Calculated properties

Q: What does MACE-MPA-0 (machine-learned potential) give for B3 aluminum phosphide?
A: The volume per atom is 21 Å³ per atom.

Task: estimate the PBEsol result for In1 N4 Sc2 Y1 (R3m).
Answer: volume per atom 12 Å³ per atom

Task: estimate the LDA result for TiNiCu (I4mm).
Answer: volume per atom 12 Å³ per atom

Q: What does PBEsol give for ordered Pt3Si0.5Ge1.5 (C2/m)?
A: The volume per atom is 16 Å³ per atom.

Q: What does PBE+D3(BJ) give for Se4 Sn1 Zr1 (P2/m)?
A: The volume per atom is 25 Å³ per atom.

Q: What does MACE-MPA-0 (machine-learned potential) give for CuAu-ordered Al0.5Ga0.5As (P-4m2)?
A: The volume per atom is 24 Å³ per atom.

Task: estimate the PBEsol result for Al1 As8 Ga5 In2 (Cm).
Answer: volume per atom 24 Å³ per atom

Q: What does r²SCAN give for Hf2MoWO10 (Cm)?
A: The volume per atom is 14 Å³ per atom.

Task: estimate the PBEsol result for Hf1 N3 Ti2 (C2/c).
Answer: volume per atom 10 Å³ per atom

Q: What does PBEsol give for corundum-type titanium(III) oxide?
A: The volume per atom is 10 Å³ per atom.
Experiment gives it a volume of 10.53 Å³/atom (diffraction).

Task: estimate the LDA result for Co4 Hf1 In2 Sc2 Zr1 (Amm2).
Answer: volume per atom 16 Å³ per atom

Q: What does PBE give for Al1 Cu1 Sc2 (P4/mmm)?
A: The volume per atom is 19 Å³ per atom.

Task: estimate the MACE-MPA-0 (machine-learned potential) result for Al1 Ga2 In1 P4 (Cm).
Answer: volume per atom 22 Å³ per atom

Task: estimate the SevenNet-l3i5 (machine-learned potential) result for SrPbTi2O6 (P4/mmm).
Answer: volume per atom 12 Å³ per atom

Task: estimate the MACE-MPA-0 (machine-learned potential) result for Al2 Nb1 O8 Ta1 (Cm).
Answer: volume per atom 12 Å³ per atom

Task: estimate the r²SCAN result for InAlSbAs (Pmn21).
Answer: volume per atom 28 Å³ per atom

Q: What does PET-OMAD-S (machine-learned potential) give for As4 Pd1 Pt1 (P2_1/c)?
A: The volume per atom is 18 Å³ per atom.

Q: What does BLYP+D3(BJ)+SOC give for ordered CdTe0.75Se0.25 (P-43m)?
A: The volume per atom is 33 Å³ per atom.

Task: estimate the PW91 result for ordered TlBr0.5Cl0.5 (P4/mmm).
Answer: volume per atom 36 Å³ per atom

Task: estimate the PBEsol result for As1 B5 P7 Sc3 (Pm).
Answer: volume per atom 15 Å³ per atom

Q: What does MACE-MPA-0 (machine-learned potential) give for hcp zinc (P6_3/mmc)?
A: The volume per atom is 15 Å³ per atom.
Experiment gives Zn (P63/mmc) a volume of 15.21 Å³/atom (diffraction).

Task: estimate the PBE result for Fe2 Ni1 (P-3m1).
Answer: volume per atom 12 Å³ per atom

Q: What does MACE-MPA-0+D3(BJ) (machine-learned potential) give for scandium(III) telluride (R-3m)?
A: The volume per atom is 28 Å³ per atom.
In the lab, Sc2Te3 (Fddd) shows a volume of 29.41 Å³/atom (298 K, diffraction).

Q: What does PBE give for B4 C1 Hf2 Nb4 (C2)?
A: The volume per atom is 14 Å³ per atom.

Q: What does MEAM (force field) give for SiC3 (P-4m2)?
A: The volume per atom is 7 Å³ per atom.

Q: What does PET-MAD-S 1.6 (machine-learned potential) give for Mo1 Nb2 S8 Ti1 (Pm)?
A: The volume per atom is 19 Å³ per atom.

Q: What does revTPSS give for CuAu-ordered In0.5Ga0.5Sb (P-4m2)?
A: The volume per atom is 32 Å³ per atom.

Q: What does rigid-ion Morse (force field) give for α-quartz germanium dioxide (P3_221)?
A: The volume per atom is 17 Å³ per atom.
Experiment gives it a volume of 13.54 Å³/atom (298 K, diffraction).

Q: What does PBE give for MnFe2Co2 (C2/m)?
A: The volume per atom is 12 Å³ per atom.

Task: estimate the PBE result for Cd4Se2STe (Pmm2).
Answer: volume per atom 30 Å³ per atom

Task: estimate the PBEsol result for Ag1 Al1 Cd1 Sc1 (F-43m).
Answer: volume per atom 18 Å³ per atom

Task: estimate the MACE-MPA-0 (machine-learned potential) result for Mn1 P1 V1 (P4/nmm).
Answer: volume per atom 12 Å³ per atom